- orthorhombic ordered SrHf$_{0.5}$Ti$_{0.5}$O$_3$ (Pmm2), [010] axis strained uniaxially by -1%: SevenNet-l3i5+D3(BJ) (machine-learned potential) average volume per atom 13.1 A^3/atom
- SrCuSb (P63/mmc), -2% uniaxial strain along [0001]: revPBE average volume per atom 27.1 A^3/atom
- tetragonal Ca$_2$O$_6$SnZr (P4/mmm), at 10 GPa: rigid-ion Morse (force field) average volume per atom 12.9 A^3/atom
- orthorhombic ordered Ta$_{0.5}$Nb$_{0.5}$P (Imm2): MACE-MPA-0+D3(BJ) (machine-learned potential) average volume per atom 15.0 A^3/atom
- orthorhombic tridymite (silicon(IV) oxide) (C222$_1$), +2% isotropic strain within the (001) plane: PBE+D3(BJ) average volume per atom 14.0 A^3/atom; vs expt.: unstrained SiO2 (C2221): volume = 15.08 Å³/atom (diffraction)
- rhombohedral S$_3$SnSr (R3m), at 3 GPa: rev-vdW-DF2 average volume per atom 22.9 A^3/atom
- orthorhombic Ag$_4$AlCu$_3$ (Pmm2), +2% isotropic strain within the (100) plane: PBEsol average volume per atom 14.8 A^3/atom
- orthorhombic ordered In$_{0.4}$Ga$_{0.4}$Al$_{0.2}$As (Imm2): PET-MAD-S 1.6 (machine-learned potential) average volume per atom 25.0 A^3/atom
- rhombohedral barium metatitanate: rigid-ion Morse (force field) (remark: doubtful) average volume per atom 12.8 A^3/atom; vs expt.: volume = 12.84 Å³/atom (diffraction)
- body-centered cubic elemental silicon (Im$\bar{3}$m): PBEsol average volume per atom 14.3 A^3/atom; vs expt.: Si (Fd-3m): volume = 20.02 Å³/atom (diffraction)
- Mo3ReS5Se3 (P3m1, trigonal), under uniaxial strain of -1.2% in the [11-20] direction: rev-vdW-DF2 average volume per atom 18.6 A^3/atom
- TaNb2N3 (P-6m2): PET-OMat-S (machine-learned potential) average volume per atom 11.1 A^3/atom
- trigonal Mn$_2$O$_6$ScY (P$\bar{3}$m1): PBEsol average volume per atom 11.6 A^3/atom
- SrCaPbTiO6 (I-4): r²SCAN average volume per atom 12.9 A^3/atom
- monoclinic Ir$_2$NbO$_8$V (Pm): PBEsol average volume per atom 10.7 A^3/atom
- trigonal ordered In$_{0.25}$Ga$_{0.75}$S (P3m1): PET-MAD-S 1.6+D3(BJ) (machine-learned potential) average volume per atom 22.5 A^3/atom
- tetragonal ordered Ba$_{0.5}$Sr$_{0.5}$TiO$_3$ (P4/mmm), P4/mmm ordering, 67% unlike pairs: rigid-ion Morse (force field) average volume per atom 12.4 A^3/atom
- ZrC (P-6m2): RPBE average volume per atom 13.8 A^3/atom; vs expt.: ZrC (Fm-3m): volume = 12.98 Å³/atom (298 K, diffraction)
- tetragonal CS$_2$Sn$_2$ (I4/mmm): LDA average volume per atom 17.3 A^3/atom
- trigonal Pb$_2$Se$_3$Sn (P$\bar{3}$m1): r²SCAN average volume per atom 28.8 A^3/atom
- In5GaN6 (P-4m2): r²SCAN average volume per atom 14.9 A^3/atom
- RbCuTaN2 (P-4m2): MACE-MPA-0 (machine-learned potential) average volume per atom 18.0 A^3/atom
- In2Ga5AlN8 (Cm), +4.5% biaxial strain in the (100) plane: PBEsol average volume per atom 13.0 A^3/atom
- antifluorite Rb2Se (Fm-3m), at 1 GPa: r²SCAN average volume per atom 41.1 A^3/atom; vs expt.: Rb2Se (Fm-3m) at ambient pressure: volume = 42.97 Å³/atom (diffraction)
- orthorhombic CoNiSi$_2$ (Pmn2$_1$), +1% isotropic strain within the (100) plane: GFN1-xTB (tight binding) average volume per atom 12.9 A^3/atom
- rhombohedral Ga$_2$LaO$_6$Y (R32), [0001] axis strained uniaxially by +1%: PET-OMat-S (machine-learned potential) average volume per atom 11.9 A^3/atom
- Ge4SSe3 (Pm), -0.5% uniaxial strain along [010]: rev-vdW-DF2 average volume per atom 22.9 A^3/atom
- tetragonal ordered NaCl$_{0.75}$Br$_{0.25}$ (I4/mmm): PBE average volume per atom 24.1 A^3/atom
- trigonal ordered Ga$_{0.5}$Al$_{0.5}$Se$_{0.75}$S$_{0.25}$ (P3m1), at 6 GPa: PET-OMAD-S+D3(BJ) (machine-learned potential) average volume per atom 20.1 A^3/atom
- monoclinic Au$_7$Zn (P2/m), [010] axis strained uniaxially by +0.75%: PBEsol average volume per atom 16.7 A^3/atom
- orthorhombic Cd$_2$HgS$_2$Se (Imm2): PBE average volume per atom 27.5 A^3/atom
- monoclinic ordered Sn$_{0.375}$Ge$_{0.625}$ (Pm): vdW-DF-cx average volume per atom 28.2 A^3/atom